Simulation summary

Crystal & Space group & lab value & Method & Remark & Result \\
\hline
DyMo6S8 & R-3 & - & DFT (r2SCAN) & - & plasma frequency 1.49 eV; rms Fermi velocity 2.06 ×10⁵ m/s; resistivity times mean free path 47.0 ×10⁻¹⁶ Ω m²; lowest plasma frequency 1.04 eV; highest plasma frequency 2.11 eV; resistivity times mean free path along best axis 23.0 ×10⁻¹⁶ Ω m² \\
Ba2LaPaS6 & P2_1/c, monoclinic & - & r2SCAN + spin-orbit coupling & - & valence spin splitting 0.00 meV; valence spin splitting coefficient α 0.00 eV Å; conduction spin splitting 0.00 meV; conduction spin splitting coefficient α 0.00 eV Å \\
SrNiIrP2 & I-4m2, tetragonal & - & DFT (r2SCAN) & elastically unstable & elastic constant (C11) 176 GPa; elastic constant (C12) 49.1 GPa; elastic constant (C13) 65.5 GPa; elastic constant (C33) 106 GPa; elastic constant (C44) 24.0 GPa; elastic constant (C66) -3.2 GPa \\
Y4Ni2C5 & Pmm2, orthorhombic & - & DFT (r2SCAN) & - & unscreened plasma energy of free electrons 2.52 eV; least unscreened plasma energy over polarisations 0.91 eV; lowest plasmon 15.85 eV; sunlight absorbed by an opaque piece 56 %; daylight through a 10 nm film 34 %; width of hyperbolic range 0.24 eV \\
Cr3Mn3B4 & Amm2, orthorhombic & - & DFT (r2SCAN) & metallic, and in good metals electrons carry most of the heat & bulk over shear modulus 1.18; longitudinal sound speed 8.54 km/s; transverse sound speed 5.39 km/s; mean sound speed 5.93 km/s; Debye temperature 850 K; minimum lattice thermal conductivity 2.5 W/(m K) \\
SmCuCd & P-62m, hexagonal & - & DFT (r2SCAN) & metallic, and in good metals electrons carry most of the heat & electronic thermal conductivity by Wiedemann Franz at 300 K 19 W/(m K); bulk over shear modulus 2.70; longitudinal sound speed 3.63 km/s; transverse sound speed 1.81 km/s; mean sound speed 2.03 km/s; Debye temperature 217 K; minimum lattice thermal conductivity 0.52 W/(m K) \\
Sr2Zn5Sn3 & Ibam, orthorhombic & - & DFT (r2SCAN) & - & mean Bader basin volume (Sr) 20.1 Å³; mean Bader basin volume (Zn) 19.6 Å³; mean Bader basin volume (Sn) 30.6 Å³ \\
PdBe12 & I4/mmm & - & DFT (r2SCAN) & - & electrons outside the atoms per formula unit 13.22 \\
AuTa2S4 & Imm2, orthorhombic & - & DFT (r2SCAN) & - & shear modulus 29.0 GPa; Young's modulus 77.0 GPa; Poisson ratio 0.33; density 7.65 g/cm³; hydrostatic bulk modulus 73.8 GPa; universal anisotropy index 7.4 \\
C3H3KN10O2 & P-1 & - & r2SCAN+rVV10 & - & mean Bader basin volume (K) 19.6 Å³; mean Bader basin volume (C) 6.4 Å³; mean Bader basin volume (O) 17.0 Å³; mean Bader basin volume (N) 12.9 Å³; mean Bader basin volume (H) 2.1 Å³ \\
VF3 & C2/c, monoclinic & - & hybrid DFT (HSE06) & - & calculated least direct gap 3.22 eV \\
La2Au3ZnSi4 & P-4m2, tetragonal & - & DFT (r2SCAN) & - & nearest neighbours (Au–Si) 2.49 Å; nearest neighbours (Zn–Si) 2.57 Å; nearest neighbours (La–Si) 3.32 Å \\
ordered Cd0.75Zn0.25O & P-43m, cubic & Cd0.75Zn0.25O (alloy, Fm-3m): optical gap 2.8 eV & hybrid DFT (HSE06) & - & calculated band gap 1.21 eV \\
Cs2LiPuF6 & Fm-3m, cubic & - & r2SCAN shifted to the HSE06 gap & - & onset of direct absorption at 10 per μm 6.62 eV; direct absorption at 589 nm 0.00 per μm; efficiency of an ideal solar cell 0.5 μm thick by direct absorption 0.0 % \\
C4H9N3O2 & P2_1/c, monoclinic & - & r2SCAN+rVV10 & - & energy above hull 106 meV/atom; cohesive energy 4.42 eV/atom; density 1.43 g/cm³ \\
ScPuF6 & Fm-3m, cubic & - & DFT (r2SCAN) & - & nearest neighbours (Sc–F) 2.02 Å; nearest neighbours (Pu–F) 2.29 Å \\
Cs2TlHCl6 & I4mm, tetragonal & - & r2SCAN+rVV10 & - & electron mass (in the ab plane) 0.65 m_e; electron mass (along c) 0.60 m_e \\
Ti2Ni3Pd3 & Pmmm, orthorhombic & - & DFT (r2SCAN) & - & plasma frequency 2.28 eV; rms Fermi velocity 3.21 ×10⁵ m/s; resistivity times mean free path 36.5 ×10⁻¹⁶ Ω m²; lowest plasma frequency 2.17 eV; highest plasma frequency 2.42 eV; resistivity times mean free path along best axis 35.7 ×10⁻¹⁶ Ω m² \\
Hf2Ta2C3 & C2/m, monoclinic & - & DFT (r2SCAN) & - & states at the Fermi level 0.27 per eV per atom \\
BaCaAu2Ga2 & P-3m1, trigonal & - & DFT (r2SCAN) & - & calculated band gap 0.00 eV \\
Ti5NbSn3 & P6_3/mcm, hexagonal & - & DFT (r2SCAN) & - & states at the Fermi level 0.64 per eV per atom \\
LiInSiO4 & Pnma, orthorhombic & - & DFT (r2SCAN) & - & electron density of states mass 0.42 m_e; effective density of conduction states at 300 K 6.8e+18 per cm³; distance to the next conduction band 1.46 eV; hole mass 3.8 m_e; hole density of states mass 8.8 m_e; effective density of valence states at 300 K 6.5e+20 per cm³ \\
Y3ScO6 & Ia-3, cubic & - & r2SCAN shifted to the HSE06 gap & - & onset of direct absorption at 10 per μm 6.18 eV; direct absorption at 589 nm 0.00 per μm; efficiency of an ideal solar cell 0.5 μm thick by direct absorption 0.0 % \\
ordered Hf0.5Zr0.5O2 & P-4m2, tetragonal & - & DFT (r2SCAN) & - & electron density of states mass 1.1 m_e; effective density of conduction states at 300 K 2.9e+19 per cm³; distance to the next conduction band 0.23 eV; hole mass 1.9 m_e; hole density of states mass 9.8 m_e; effective density of valence states at 300 K 7.7e+20 per cm³ \\